Within r2SCAN, YTiRuO₆ [P312] is found to have a calculated band gap of 1.45 eV. Within DD-r2SCANH, NaLiB2C2 [P63/mmc] is found to have a calculated band gap of 1.65 eV. Within HSE06, scheelite-type DyVO₄ (remark: 4f levels left out) is found to have a calculated band gap of 4.36 eV. In the lab, DyVO4 (I41/amd) shows a band gap of 3.65 eV (powder, diffuse reflectance). Within DD-RSH-CAM with spin-orbit coupling, SnV₂O₇ [Pa-3] is found to have a calculated band gap of 6.34 eV. Within r2SCANh, La2MoO6 [I41/acd] is found to have a calculated band gap of 3.90 eV. In the lab, it shows an optical gap of 3.65 eV (at an unstated temperature, by reflection spectroscopy, on a powder). VMo₂ [P-3m1] was studied in r2SCAN, where its calculated band gap equals 0.00 eV. GdScN2 [R-3m] was studied in HSE06, where its calculated band gap equals 0.25 eV. Ta₄NiAl [I422] was studied in r2SCAN, where its calculated band gap equals 0.00 eV.